Simulation summary

crystal & space group & lab value & method & volume [Å³/atom] \\
\hline
NaTi$_2$N$_3$ & Cmcm, no. 63 & - & r²SCAN & 12.2 \\
TlLuNb$_6$Cl$_{18}$ & R3, no. 146 & - & r²SCAN & 24.7 \\
RbBaMnS$_4$ & P2$_1$/m, no. 11 & - & r²SCAN+rVV10 & 27.5 \\
Mg$_2$ZrZn & Pmma, no. 51 & - & r²SCAN & 19.9 \\
Ba$_3$InSb$_3$ & Pnma, no. 62 & - & r²SCAN+rVV10 & 39.0 \\
Cu3Au3Zn8 & P-1 & - & r²SCAN & 15.0 \\
Cu$_2$GeTe$_2$ & C2/c, no. 15 & - & r²SCAN+rVV10 & 23.8 \\
Ce$_2$Zn$_{17}$ & R$\bar{3}$m, no. 166 & volume 16.68 Å³/atom (diffraction) & r²SCAN & 16.0 \\
Mn$_2$AuC & R$\bar{3}$m, no. 166 & - & r²SCAN & 12.3 \\
TlAgThBr$_6$ & P$\bar{3}$1c, no. 163 & - & r²SCAN+rVV10 & 35.9 \\
IrSe2F & C2/m & - & r²SCAN & 18.8 \\
Ba$_8$ZnGa$_2$ & C2/m, no. 12 & - & r²SCAN & 43.9 \\